First-principles data

According to TASK, orthorhombic HgGeSe(110) (#31) (16.6 Å slab) has an electron affinity of 3.99 eV.
According to vdW-DF3-opt2, a (010) surface slab of cadmium germanium nitride (~14 Å thick, indexed on the ordered crystal's axes, outermost Cd replaced by Hg) has an electron affinity of 5.21 eV.
At the DFT-LDA level, trigonal ScAgSe2(10-10) (#164) (13.4 Å slab) shows an electron affinity of 4.86 eV.
At the r2SCAN meta-GGA level, hexagonal Y2NiAs2(11-20) (#194) (4.0 Å slab) shows an electron affinity of 3.53 eV.
According to r2SCAN+D3(BJ)-ATM, monoclinic ScIn4N5(010) (#8) (5.3 Å slab) has an electron affinity of 4.02 eV.
According to GGA-PBEsol, a sheet of C3NH5Br has an electron affinity of 2.92 eV.
At the DFT-LDA level, monoclinic SnGeBi2Se5(010) (#8) (5.8 Å slab) shows an electron affinity of 3.84 eV.
According to HSE06 hybrid DFT, monoclinic indium(III) sulfide(100) (#11) (12.4 Å slab) has an electron affinity of 5.62 eV.
According to r2SCAN meta-GGA, monoclinic In3Al2P5(010) (#8) (8.1 Å slab) has an electron affinity of 3.93 eV.
According to r2SCAN+D3(BJ), a sheet of Ta2W3S8Se2 (Cm) (1 layer) has an electron affinity of 5.55 eV.
According to GGA-PBEsol, trigonal Cs3RbNa2As2(11-20) (#156) (13.5 Å slab) has an electron affinity of 2.42 eV.
At the BEEF-vdW level, monoclinic RhNbO4(010) (#13) (11.4 Å slab) shows an electron affinity of 6.02 eV.
According to HSE06 hybrid DFT, trigonal MgCrF6(11-20) (#149) (4.8 Å slab) (remark: doubtful: this k-mesh is coarse for a metal) has an electron affinity of 7.10 eV.
According to r2SCAN meta-GGA, monoclinic calcium tungsten oxide(010) (#13) (17.3 Å slab) has an electron affinity of 3.64 eV.
According to vdW-DF-C09, a two-dimensional (2D) nanosheet of PdSnSe4 has an electron affinity of 5.20 eV.
According to GGA-PBEsol, tetragonal BaSrW2O8(100) (#119) (7.8 Å slab) has an electron affinity of 2.65 eV.
At the DFT-LDA level, stannite Ag2CdGeSe4(100) (#121) (8.8 Å slab) shows an electron affinity of 5.13 eV.
According to rev-vdW-DF2, a (11-20) film of PbSnTe2 (about 9 Å thick ({110} on the underlying cubic axes), with S for the outermost Te) has an electron affinity of 3.67 eV.
According to HISS+SOC, the (11-20) surface of Ga3AlPAs3 (P3m1) (7.9 Å film) has an electron affinity of 3.62 eV.
According to HISS, a sheet of W2S3Te (Cm) (2 layers) (remark: doubtful) has an electron affinity of 5.33 eV.
According to GGA-PBEsol, orthorhombic Al2PAs(100) (#29) (6.8 Å slab) has an electron affinity of 4.04 eV.
At the DFT-LDA level, a two-dimensional (2D) nanosheet of monoclinic TiSn3S7Se (#6) (1-layer-thick film) shows an electron affinity of 6.13 eV.
According to DFT-LDA, a two-dimensional (2D) nanosheet of orthorhombic Ge2SSe (#26) (N = 4 layers) (remark: doubtful) has an electron affinity of 3.78 eV.
At the rVV10 level, a two-dimensional (2D) nanosheet of trigonal germanium monosulfide (#156) (N = 2 layers) (remark: doubtful) shows an electron affinity of 5.10 eV. Measurements on GeS (Pnma) find an electron affinity of 4.11 eV (photoemission ionisation energy minus band gap).